DFT (r2SCAN) predicts that KTl$_2$InBr$_4$ [P2/m, monoclinic] (-2.4% biaxial strain in (100), no Poisson relaxation) has a calculated E$_g$^dir of 1.908 eV.
r2SCAN+rVV10 predicts that Na$_2$LaScSeS$_3$ [Pm, monoclinic] ((010) biaxial strain, ε = +2%) has a calculated E$_g$^dir of 2.202 eV.
B1WC gives CsK$_3$Se$_2$ [P$\bar{4}$m2, tetragonal] a calculated E$_g$^dir of 2.935 eV.
M06-2X predicts that wurtzite indium antimonide [P6$_3$mc, hexagonal] has a calculated E$_g$^dir of 2.812 eV. As measured, InSb (F-43m) has a band gap of 0.17 eV (298 K, direct).
revTPSS gives zircon-type bismuth vanadate ((001) biaxial strain, ε = +0.8%) a calculated E$_g$^dir of 2.599 eV.
DFT-LDA predicts that ScInGaN$_3$ [P3m1, trigonal] (+0.75% axial strain in the [0001] direction) has a calculated E$_g$^dir of 1.646 eV.
PBE0-1/3 gives Sb$_2$S$_2$Se [R$\bar{3}$m, rhombohedral] ((0001) biaxial strain, ε = -1.5%) a calculated E$_g$^dir of 1.895 eV. In experiments on Sb2S2Se (alloy, Pnma), the band gap is 1.42 eV (film, optical transmission).
DFT (PBEsol) gives SrCa$_2$S$_3$ [P$\bar{3}$m1, trigonal] a calculated E$_g$^dir of 2.882 eV.
M08-HX gives Li$_2$InAlSeS$_3$ [P1, triclinic] a calculated E$_g$^dir of 5.961 eV.
hybrid DFT (HSE06) gives KSbS$_2$ [P$\bar{3}$m1, trigonal] a calculated E$_g$^dir of 1.939 eV, a hole eff. mass (directional harmonic avg.) of 0.917 m_e, an isotropic shear modulus μ (Hill approximation) of 23.94 GPa, a VRH Young's modulus of 60.70 GPa, a C$_{11}$ of 80.39 GPa and a C$_{12}$ of 29.61 GPa. In experiments on KSbS2 (C2/c), the band gap is 1.67 eV (polycrystal, 300 K, database entry flagged as not calculated).
GW (G0W0@r2SCAN) gives LaAlTe$_2$ [Pm, monoclinic] a calculated E$_g$^dir of 0.888 eV.
HSEsol predicts that Na2PtI6 [R-3] has a calculated E$_g$^dir of 2.014 eV.